compound & symmetry & theory & remark & volume [Å³ per atom] & measured \\
\hline
monoclinic Ge2BiSbTe5 & Cm & DFT (PBEsol) & doubtful: the k-mesh, or the interpolation on it, may be too coarse & 30.9 & - \\
orthorhombic HfTa2TiO8 & Cmm2 & optB88-vdW+U & - & 12.1 & - \\
B20 MnSi & P213 & SevenNet-0 (machine-learned potential) & - & 11.6 & volume = 11.82 Å³/atom (diffraction) \\
trigonal YAlO3 & P3m1 & MACE-MPA-0 (machine-learned potential) & - & 13.1 & YAlO3 (P63/mmc): volume = 12.34 Å³/atom (diffraction) \\
monoclinic Al2Ga2AsPSb2 & Pm & PBE+D3 & - & 25.7 & - \\
TiSiCO6 & P2 & DFT (PBEsol) & - & 13.4 & - \\
GaAlN2 & R3m & DFT (PBEsol) & - & 10.9 & - \\
pretulite (ScPO4) & - & SevenNet-l3i5 (machine-learned potential) & - & 10.8 & volume = 10.43 Å³/atom (diffraction) \\
Ga4SbAs3 & P-43m & DFT (PBE) & - & 25.3 & - \\
orthorhombic Ag3CuAu2In2 & Pmm2 & DFT (PBEsol) & doubtful & 17.6 & - \\
trigonal TiW2 & P-3m1 & PET-MAD-S 1.6 (machine-learned potential) & - & 16.0 & - \\
monoclinic MgZnSi2N4 & P2/m & SevenNet-l3i5 (machine-learned potential) & - & 8.8 & - \\